Computed values

compound & space group & functional & result & measured \\
\hline
iridarsenite (IrAs2) & - & HSE06+D3 & calculated minimum direct band gap 1.79 eV & - \\
layered LiVO2 & R-3m & SCAN & average volume per atom 8.8 Å3/atom & - \\
Fe2TiO4 & Imma & rev-vdW-DF2 & polycrystalline shear modulus G 44.7 GPa; E_iso 123 GPa; Poisson coefficient ν in the isotropic approximation 0.378 & - \\
K2Hg3Sn2S8 & Aea2 & rev-vdW-DF2 & average volume per atom 27.6 Å3/atom & volume = 27.20 Å³/atom (293 K, diffraction) \\
zircon-type HoVO4 & - & r2SCAN+D4 & incompressibility 150 GPa & bulk modulus = 143 GPa (powder, high-pressure X-ray diffraction in argon) \\
Zn2MoO4(SeO3) & P21 & vdW-DF2 & a-axis lattice constant 5.256 Å; b lattice parameter 8.665 Å; lattice constant c 7.493 Å; interaxial angle β 99.52 deg & - \\
GdPdBi & F-43m & B3LYP & polycrystalline shear modulus G 34.9 GPa; E_iso 90.4 GPa; Poisson coefficient ν in the isotropic approximation 0.296; single-crystal elastic constant C11 117 GPa; single-crystal elastic constant C12 52.3 GPa; single-crystal elastic constant C13 52.3 GPa & Young's modulus = 102 GPa (half-Heusler, polycrystal, PEM) \\
monoclinic KClO3 & No. 11 & rVV10 & average volume per atom 16.8 Å3/atom & volume = 17.05 Å³/atom (diffraction) \\
L12 Fe3Pt & No. 221 & vdW-DF-cx & average volume per atom 12.6 Å3/atom & volume = 14.49 Å³/atom (diffraction) \\
Sb2O3 & Fd-3m & DFT (PBEsol) & a-axis lattice constant 11.062 Å & a = 11.14 Å (senarmontite) \\
tetragonal SnF4 & No. 139 & HSE06+D3 & calculated E_gap 5.76 eV & - \\
α-MgH2 & P42/mnm & HSE06+D3 & calculated minimum direct band gap 5.93 eV & - \\